First-principles data

[r²SCAN] ZnAl2 (space group Immm): net magnetic moment = 0.00 μB per atom
[r²SCAN] rock-salt AgBr (space group Fm-3m): static dielectric constant = 12.4 [experimental value: static permittivity = 13.1 (face centered cubic)]
[r²SCAN] Pd4ZnAl3 (space group R-3m): net magnetic moment = 0.00 μB per atom
[PBEsol] YThSe2 (space group R-3m): density = 8.25 g/cm³, states at Fermi level = 0.62 per eV per atom
[r2SCAN, of the electrons alone, at long wavelengths] ordered K0.7Na0.3Cl (space group R-3m): refractive index = 1.518, birefringence = 0.004
[r2SCAN+rVV10] Cs2NiH6 (space group Fm-3m): density = 3.36 g/cm³, energy above competing phases = -77 meV/atom, cohesive energy = 2.55 eV/atom
[Boltzmann equation in r2SCAN, with Ba's mass set to 87.6] BaBiO2Cl (space group Cmcm), temperature: 300, mass of: Ba, mass: 87.6: share of the lattice thermal conductivity that is tunnelling between modes at 300 K by the Boltzmann equation in r2SCAN, with one element's mass changed = 4 %, share of the heat-carrying phonons' scattering that is by four-phonon collisions at 300 K by the Boltzmann equation in r2SCAN, with one element's mass changed = 9 %, free path beyond which half of the heat is carried at 300 K by the Boltzmann equation in r2SCAN, with one element's mass changed = 18.8 nm
[PBEsol] Pb3Zn4S4 (space group P3m1): formation energy = -0.50 eV per atom
[PBE] KHfS2 (space group R-3m), wavelength: 633, thickness: 10: least plasma energy over polarisations = 1.16 eV, width of the clear window above the lowest plasmon = 0.78 eV, reflectance at 633 nm = 10 %, plasmonic quality −ε1/ε2 at 633 nm = 0.00, lightness L* = 47, redness a* = 2
[r²SCAN] Hg16Pb7Se5 (space group P4/mmm): volume = 27.6 Å³ per atom
[r²SCAN] TiVH2 (space group P2/m): density = 4.81 g/cm³, energy above competing phases = 100 meV/atom, cohesive energy = 3.82 eV/atom, states at Fermi level = 0.55 per eV per atom
[r2SCAN+rVV10] Ra2LaI2Br5 (space group P21/m): lowest optical vibration = 24 cm⁻¹, top vibration frequency = 155 cm⁻¹
[PET-OMat, anharmonic (SCPH) (on a structure that the potential relaxed and DFT didn't)] LuAcCl6 (space group P-6), temperature: 300: lowest static frequency in the superlattice at 300 K by SCPH in a learned potential = 27 cm⁻¹, static frequency of the softest mode that doubles the cell at 300 K by SCPH in a learned potential = 27 cm⁻¹, static frequency of the lowest optical mode at Γ, if it's polar, at 300 K by SCPH in a learned potential = 34 cm⁻¹, anharmonicity σ at 300 K by SCPH in a learned potential = 0.33, vibrational free energy at 300 K by SCPH in a learned potential = -35.3 meV per atom, temperature from which it is stable by SCPH in a learned potential = 0.0 K
[r2SCAN+D4] ZrMoO2Cl4 (space group C2/m): volume = 21.2 Å³ per atom
[r2SCAN+rVV10] In2S3 (space group I41/amd): volume = 23.7 Å³ per atom [experimental value: volume = 23.49 Å³/atom (293 K, diffraction)]
[r²SCAN] Ra2MgF6 (space group Fm-3m): static dielectric constant = 12.9
[r2SCAN+D4] ThH2I2 (space group P-3m1): formation energy = -1.10 eV per atom
[PBEsol] Lu3AlS6 (space group R3): largest longitudinal piezoelectric stress coefficient = 0.37 C/m², largest longitudinal piezoelectric strain coefficient = 2.9 pC/N, largest longitudinal piezoelectric voltage coefficient = 18.4 mV m/N, largest piezoelectric shear coefficient = 4.0 pC/N, hydrostatic piezoelectric coefficient = 3.4 pC/N, largest coupling of a longitudinal thickness vibration = 0.7 %
[r²SCAN] CsWO3F (space group Cm): formation energy = -2.60 eV per atom
[r²SCAN] rocksalt lanthanum monoxide: volume = 17.1 Å³ per atom
[HSE06] potassium trifluorostannate(II) (KSnF3) (space group Imm2): calculated least direct gap = 5.65 eV, calculated band gap with spin-orbit coupling = 5.06 eV
[r²SCAN] CdTl6Sb (space group Fm-3m): net magnetic moment = 0.00 μB per atom
[r2SCAN+rVV10] Ba2NbO4 (space group I4/mmm): formation energy = -3.09 eV per atom
[scattering in proportion to the density of states in PBEsol with spin-orbit coupling] Li2TbTl (space group Fm-3m), temperature: 300, doping: 20: Seebeck coefficient with 10²⁰ electrons per cm³ at 300 K, with scattering in proportion to the density of states = 3 μV/K, Seebeck coefficient with 10²⁰ holes per cm³ at 300 K, with scattering in proportion to the density of states = 14 μV/K